Computed values

MACE-MPA-0 (machine-learned potential) gives orthorhombic magnesium orthogermanate [Imma, orthorhombic] (under 12 GPa) a volume of 9.9 Å³ per atom. Experiment gives Mg2GeO4 (Fd-3m) at ambient pressure a volume of 10.01 Å³/atom (diffraction).
DFT (PBEsol) predicts that WVC2 [P31m] has a volume of 10.3 Å³ per atom.
SevenNet-l3i5 (machine-learned potential) predicts that tetragonal YMoGe [P4/nmm, tetragonal] has a volume of 20.3 Å³ per atom.
BEEF-vdW gives orthorhombic NbWS4 [Amm2, orthorhombic] a volume of 20.3 Å³ per atom.
r2SCAN meta-GGA predicts that monoclinic ordered In0.25Ga0.25Al0.5P0.5Sb0.5 [P2, monoclinic] has a volume of 25.9 Å³ per atom.
MACE-MPA-0 (machine-learned potential) gives Zr5TiO6 [P-6] a volume of 12.6 Å³ per atom.
r2SCAN meta-GGA predicts that rhombohedral FeTi [R-3m, rhombohedral] has a volume of 12.7 Å³ per atom. When FeTi (Pm-3m) is measured, the volume is 13.18 Å³/atom (diffraction).
DFT (PBEsol) predicts that rhombohedral KPt2Se3 [R-3m, rhombohedral] has a volume of 25.3 Å³ per atom.
SOGGA predicts that tetragonal VCo3Zn2 [P4/mmm, tetragonal] has a volume of 11.2 Å³ per atom.
r2SCAN meta-GGA predicts that SrBa2Zn2Ga2 [R-3m] has a volume of 34.0 Å³ per atom.
SevenNet-0 (machine-learned potential) gives KSnO3 [P4mm] a volume of 17.5 Å³ per atom.
HSE12s predicts that hexagonal Sc3CoAl3Sn2 [P-62m, hexagonal] has a volume of 18.9 Å³ per atom.